First-principles data

We ran GGA-PBE on the Co-Pt compound CoPt [Pnma] and found that its volume is 13.5 Å³ per atom. Measurements on CoPt (P4/mmm) find a volume of 13.34 Å³/atom (diffraction).